Task: estimate the r2SCAN result for monoclinic Ga2Al3PSb2As2 [C2].
Answer: average volume per atom 25 Å3/atom

Task: estimate the r2SCAN result for orthorhombic GaAlIn4P3Sb3 [Pmm2].
Answer: average volume per atom 28 Å3/atom

Q: What does r2SCAN give for rhombohedral RhCo5Ni [R3m]?
A: The average volume per atom is 11 Å3/atom.

Q: What does r2SCAN give for monoclinic Ni2Cu3AlIn4 [Cm]?
A: The average volume per atom is 16 Å3/atom.

Task: estimate the r2SCAN result for orthorhombic Ba5Zn4Cd2 [Amm2].
Answer: average volume per atom 33 Å3/atom

Q: What does r2SCAN give for Ni8ZnHg5Ge2 [Amm2]?
A: The average volume per atom is 14 Å3/atom.

Task: estimate the PBEsol result for orthorhombic La2SnSe5 [Pbam].
Answer: average volume per atom 25 Å3/atom

Q: What does PET-OMAD-S (machine-learned potential) give for monoclinic Ag2HgGeTe2S2 [C2]?
A: The average volume per atom is 27 Å3/atom.

Task: estimate the r2SCAN result for Heusler TiPd2Sn [Fm-3m].
Answer: average volume per atom 17 Å3/atom

Q: What does PBEsol give for triclinic NbV3O10 [P1]?
A: The average volume per atom is 11 Å3/atom.

Q: What does MACE-MPA-0 (machine-learned potential) give for SrCaS2 [I41/amd]?
A: The average volume per atom is 26 Å3/atom.

Q: What does PBEsol give for monoclinic ZrSi2 [P2_1/m]?
A: The average volume per atom is 16 Å3/atom.
In experiments on ZrSi2 (Cmcm), the volume is 16.79 Å³/atom (diffraction).

Task: estimate the r2SCAN result for tetragonal NiCu [I4_1/amd].
Answer: average volume per atom 11 Å3/atom

Task: estimate the GFN1-xTB (tight binding) result for IrRu8 [C2/m].
Answer: average volume per atom 14 Å3/atom

Task: estimate the PBEsol result for rhombohedral Mn3Cr5Fe3Si5 [R3m] (remark: doubtful).
Answer: average volume per atom 11 Å3/atom

Q: What does PBEsol give for Hf5TiCo4Li6 [Amm2]?
A: The average volume per atom is 16 Å3/atom.

Q: What does PBEsol give for tetragonal Cd4SeSPo2 [I-4]?
A: The average volume per atom is 31 Å3/atom.

Q: What does r2SCAN give for tetragonal Ru2Ge3?
A: The average volume per atom is 15 Å3/atom.
As measured, it has a volume of 14.76 Å³/atom (diffraction).

Q: What does SevenNet-0 (machine-learned potential) give for monoclinic Mg2MnCdS2Te2 [Cm]?
A: The average volume per atom is 28 Å3/atom.

Task: estimate the PET-OMat-S (machine-learned potential) result for TaSb [P213].
Answer: average volume per atom 20 Å3/atom

Q: What does LDA give for orthorhombic CaTi2In2Ga2 [Imm2]?
A: The average volume per atom is 19 Å3/atom.

Q: What does PBEsol give for Pb4STe2Se [I4/mmm]?
A: The average volume per atom is 30 Å3/atom.

Q: What does PBEsol give for triclinic Lu6In2S11O [P1]?
A: The average volume per atom is 22 Å3/atom.

Q: What does SevenNet-l3i5 (machine-learned potential) give for Co3Ni [I4/mmm]?
A: The average volume per atom is 11 Å3/atom.

Q: What does r2SCAN give for tetragonal SrLa4Pt4 [I4/m]?
A: The average volume per atom is 31 Å3/atom.

Q: What does PBEsol give for W2Al3Ge [Amm2]?
A: The average volume per atom is 15 Å3/atom.

Task: estimate the r2SCAN result for rhombohedral Ag3Cu4 [R-3m].
Answer: average volume per atom 14 Å3/atom

Task: estimate the PBEsol result for orthorhombic Y6Ni6AlGa2 [Immm].
Answer: average volume per atom 18 Å3/atom

Q: What does r2SCAN give for rhombohedral Rh2ZnSn4 [R-3m]?
A: The average volume per atom is 21 Å3/atom.

Task: estimate the PET-OMAD-S (machine-learned potential) result for rocksalt NaH.
Answer: average volume per atom 14 Å3/atom
Measurements on it find a volume of 14.53 Å³/atom (diffraction).

Task: estimate the r2SCAN result for monoclinic Hf5C4N [C2/m].
Answer: average volume per atom 12 Å3/atom

Q: What does PET-MAD-S 1.6 (machine-learned potential) give for tetragonal Ag2AuNTe4 [P-42_1m] (remark: doubtful: it relaxed to a cell whose proportions differ from the given one's by over 8%)?
A: The average volume per atom is 27 Å3/atom.